Compound, Space group, Method, Remark, Result, measured
La4ScIn3O12, "P-1, triclinic", GGA-PBEsol, -, density 6.878 g/cm³; mean distance to the nearest neighbour 2.180 Å; lattice constant a 5.685 Å; lattice constant b 5.902 Å; lattice constant c 8.181 Å; mean distance from In to its 6 nearest neighbours 2.169 Å, -
Mg2Ir5CoB2, "P4/mbm, tetragonal", GGA-PBEsol, -, density 14.41 g/cm³; mean distance to the nearest neighbour 2.279 Å; lattice constant a 9.340 Å; lattice constant c 2.880 Å; mean distance from Co to its 8 nearest neighbours 2.547 Å, -
Sn2GeSiN4, Pma2, GGA-PBE, -, density 6.000 g/cm³; mean distance to the nearest neighbour 1.919 Å; lattice constant a 5.612 Å; lattice constant b 7.686 Å; lattice constant c 5.058 Å; mean distance from Sn to its 4 nearest neighbours 2.470 Å, -
In2AlGaAs3Sb, "Pm, monoclinic", GGA-PBEsol, -, density 5.221 g/cm³; mean distance to the nearest neighbour 2.535 Å; lattice constant a 6.910 Å; lattice constant b 4.210 Å; lattice constant c 7.356 Å; β of the conventional cell 90.10 °, -
Na6AsPS8, P-4, GGA-PBEsol, -, density 2.457 g/cm³; mean distance to the nearest neighbour 2.392 Å; lattice constant a 6.930 Å; lattice constant c 7.042 Å; mean distance from P to its 4 nearest neighbours 2.061 Å; mean distance from As to its 4 nearest neighbours 2.187 Å, -
MgSn4Se3Te2, "Cm, monoclinic", GGA-PBE, -, density 5.688 g/cm³; mean distance to the nearest neighbour 2.893 Å; lattice constant a 13.67 Å; lattice constant b 6.193 Å; lattice constant c 9.652 Å; β of the conventional cell 134.9 °, -
ScGaIn2O6, "R3, rhombohedral", GGA-PBEsol, -, density 6.330 g/cm³; mean distance to the nearest neighbour 2.024 Å; lattice constant a 5.320 Å; lattice constant c 14.14 Å; mean distance from Sc to its 6 nearest neighbours 2.117 Å; mean distance from Ga to its 6 nearest neighbours 2.021 Å, -
ordered Sc0.5In0.5N, "P4/mmm, tetragonal", r²SCAN, -, density 6.433 g/cm³; mean distance to the nearest neighbour 2.290 Å; mean distance from In to its 6 nearest neighbours 2.297 Å; mean distance from Sc to its 6 nearest neighbours 2.297 Å, -
CSi3, "R-3, rhombohedral", r²SCAN, "doubtful: the cells may differ in a second way, such as a distortion that only some of them made, so their differences needn't come from the stated change", density 2.966 g/cm³; lattice constant a 8.222 Å; lattice constant c 5.523 Å, -
Cd10Hg2SeSTe10, "P1, triclinic", GGA-PBEsol, -, density 6.100 g/cm³; mean distance to the nearest neighbour 2.735 Å; lattice constant a 8.708 Å; lattice constant b 9.083 Å; lattice constant c 11.70 Å; mean distance from Se to its 4 nearest neighbours 2.686 Å, -
Y2Sc3InAl2N8, "Pm, monoclinic", GGA-PBEsol, -, density 5.396 g/cm³; mean distance to the nearest neighbour 2.215 Å; lattice constant a 5.533 Å; lattice constant b 3.200 Å; lattice constant c 10.47 Å; β of the conventional cell 99.95 °, -
Pb2Si2Ge3C, "Fmm2, orthorhombic", GGA-PBEsol, -, density 6.504 g/cm³; mean distance to the nearest neighbour 2.204 Å; lattice constant a 7.287 Å; lattice constant b 8.126 Å; lattice constant c 12.08 Å; mean distance from Ge to its 4 nearest neighbours 2.595 Å, -
PbSiGeC, I212121, GGA-PBEsol, -, density 7.045 g/cm³; mean distance to the nearest neighbour 2.153 Å; lattice constant a 5.152 Å; lattice constant b 5.499 Å; lattice constant c 10.65 Å; mean distance from Ge to its 4 nearest neighbours 2.546 Å, -
chalcopyrite CuAlSe2, -, GGA-PBE, -, density 4.639 g/cm³; mean distance to the nearest neighbour 2.433 Å; lattice constant a 5.647 Å; lattice constant c 11.15 Å; mean distance from Al to its 4 nearest neighbours 2.430 Å, "density 4.7 g/cm³ (chalcopyrite), a = 5.606, c = 10.901 Å (chalcopyrite)"
LaY3Se4, "Pm-3m, cubic", DFT-LDA, -, density 6.319 g/cm³; mean distance to the nearest neighbour 2.872 Å; lattice constant a 5.745 Å; mean distance from La to its 6 nearest neighbours 2.872 Å; mean distance from Y to its 6 nearest neighbours 2.872 Å, -
Fe2P-type Co2P, -, GGA-PBE, -, density 7.688 g/cm³; mean distance to the nearest neighbour 2.206 Å; lattice constant a 5.722 Å; lattice constant c 3.402 Å; mean distance from Co to its 4 nearest neighbours 2.302 Å, "a = 5.722, c = 3.476 Å (X-ray powder diffraction); Co2P (Pnma): density 7.55 g/cm³ (X-ray)"